DFT results

According to hybrid DFT (HSE06), Ag2GeMgO4 (space group I-4, tetragonal) (temperature: 300) has a κL along c at room temperature (HSE06, phonon BTE) of 0.90 W/m-K. At the DFT (r2SCAN) level, ZnIn5 (space group I4/mcm) shows a B0 of 44 GPa. According to DFT (r2SCAN), Al3MgNi (space group P2_1/m, monoclinic) has an average volume per atom of 16.2 Å³ per atom. At the r2SCAN+rVV10 level, Bi3InS6 (space group R3m, rhombohedral) shows a formation energy per atom of -0.50 eV per atom. According to DFT (r2SCAN), the CNb2P MAX phase(10-10) surface has a surface energy per unit area of 1.91 J m⁻². At the anisotropic Eliashberg theory in r2SCAN level, Y2RhSi (space group Amm2) shows an anisotropic Eliashberg Tc (r2SCAN) of 1.2 K. At the r2SCAN+rVV10 level, Bi2S4Sr3Te2 (space group R-3m, rhombohedral) shows an average volume per atom of 29.5 Å³ per atom. At the DFT (r2SCAN) level, ordered ScSe0.5S0.5 (space group R-3m, rhombohedral) shows a r2SCAN pairing gap variation over the Fermi surface, with spin-orbit correction if any of 72 %, a London magnetic penetration depth of the defect-free crystal (r2SCAN plus any SOC correction) of 63 nm, a coherence length ξ of the defect-free superconductor from r2SCAN, with any correction for spin-orbit interaction of 361 nm, a λ⟨ω²⟩ (r2SCAN, with any SOC correction) of 209 meV² and an α²F-weighted log-average phonon energy from r2SCAN, including any correction for SOC of 17.5 meV. At the Boltzmann equation in r2SCAN+rVV10, with S's mass set to 79 level, ordered Cd0.75Zn0.25S (space group I-42m, tetragonal) (temperature: 300, mass of: S, mass: 79.0) shows a r2SCAN Boltzmann-transport lattice thermal conductivity κ_lat at room temperature, averaged over x, y and z, with the mass of one element artificially changed of 5.97 W/m-K, a lattice thermal conductivity along the most conductive direction at room temperature (BTE, r2SCAN, atomic mass of one element changed) of 6.15 W/m-K, a lattice thermal conductivity along the least conductive direction at room temperature (BTE, r2SCAN, one element's atomic mass modified) of 5.62 W/m-K, a lattice thermal conductivity anisotropy κ_max/κ_min at room temperature with one element's mass changed (BTE, r2SCAN) of 1.09, a κ_lat (avg., isotopically pure, 300 K, r2SCAN-BTE, mass of one element modified) of 6.05 W/m-K and a r²SCAN BTE mode-averaged phonon linewidth normalized by frequency at room temperature with mass substitution on one element of 1.93 %. According to DFT (r2SCAN), the (210) surface of MgRu2Sb (space group Fm-3m) has a workfunction of 4.05 eV. According to HSE06+D3, neodymium oxyselenide (space group P-3m1, trigonal) (remark: 4f moments left out) has a net magnetization of 0.00 μB per atom. According to DFT (PBEsol), BaHgSn (space group P6_3/mmc, hexagonal) has an average volume per atom of 32.6 Å³ per atom. In experiments on it, the volume is 33.17 Å³/atom (diffraction). At the Boltzmann equation in r2SCAN+U, with Li's mass set to 1.5 level, Li4Mn3O8 (space group C2/m, monoclinic) (temperature: 300, mass of: Li, mass: 1.5) (remark: without scattering by spins) shows a directionally averaged κL at room temperature from the r2SCAN+U phonon BTE with one element's mass altered of 11.17 W/m-K, a lattice thermal conductivity along the most conductive direction at room temperature from the Boltzmann transport equation (r2SCAN+U, atomic mass of one element changed) of 14.96 W/m-K, a lowest directional κL at room temperature (r2SCAN+U, phonon BTE, one element's mass altered) of 4.33 W/m-K, a r²SCAN+U Boltzmann-transport phonon thermal conductivity anisotropy factor (maximum/minimum) at room temperature with one element's atomic mass altered of 3.46, an isotopically pure κ_lat at room temperature (orientational average, phonon BTE, r²SCAN+U, mass substitution on one element) of 11.19 W/m-K and an a-axis phonon thermal conductivity κph at room temperature (Boltzmann transport, r2SCAN with Hubbard U, one element's mass artificially changed) of 14.94 W/m-K. At the DFT (r2SCAN) level, AsHfSi (space group P4/nmm, tetragonal) shows a mass density of 8.82 g cm⁻³, a signed distance to the hull of all other phases (positive above) of 23 meV per atom and a density of states at the Fermi energy of 0.30 per eV per atom. According to G0W0@r2SCAN, before the exciton, magnesium hafnate (space group R3c, rhombohedral) has a calculated G₀W₀ quasiparticle gap (excitonic effects neglected) of 7.66 eV. According to DFT (PBEsol), OSn2Zr6 (space group P4/mnc, tetragonal) (wavelength: 555, thickness: 200) has a b* of 2, a CIELAB chroma of 2, a total solar absorptance of a smooth, flat surface of 42 %, a luminous transmittance in daylight (200 nm film) of 0.00 %, a spectral width of the hyperbolic region of 0.00 eV and a 555 nm reflectivity contrast between light polarizations of 3 points. According to DFT (r2SCAN), the As2Li4Y(10-11) surface (space group R-3m, rhombohedral) has a workfunction of 1.66 eV. At the DFT (PBEsol) level, ScTi2N2 (space group Immm) shows a phonon contribution to the resistivity at room temperature along the best-conducting axis of 19.14 micro-ohm cm, a resistivity anisotropy ρ_max/ρ_min of 1.29, a phonon-limited electrical resistivity at 77 K from the Ziman formula of 1.05 micro-ohm cm, a temperature coefficient of the phonon-limited resistivity at room temperature of 0.481 % per K, an electron momentum relaxation time at room temperature (Drude model) of 14.3 fs and a PBEsol plasma energy of 4.02 eV. At the r2SCAN+U level, CoCs2O4Si (space group Cmc2_1, orthorhombic) shows a frequency of the lowest Γ-point optical mode of 49 cm-1. According to DFT (r2SCAN), Al10CdO16 (space group R3m, rhombohedral) has a formation energy per atom of -3.12 eV per atom. At the hybrid DFT (HSE06) level, LiNb2O5 (space group P1) shows a calculated bandgap of 1.78 eV. At the hybrid DFT (HSE06) level, B2BeC2 (space group Pmmn, orthorhombic) shows a calculated bandgap of 1.10 eV. At the DFT (r2SCAN) level, Fe3Pd8 (space group I4/mmm, tetragonal) shows a mass density of 10.76 g cm⁻³, a signed distance to the hull of all other phases (positive above) of 16 meV per atom, a cohesive energy per atom of 4.40 eV per atom and a density of states at the Fermi energy of 0.60 per eV per atom. According to r2SCAN+rVV10, LaO7TaY2 (space group Cmcm, orthorhombic) has a shear modulus of elasticity of 94 GPa and a tensile modulus of 239 GPa.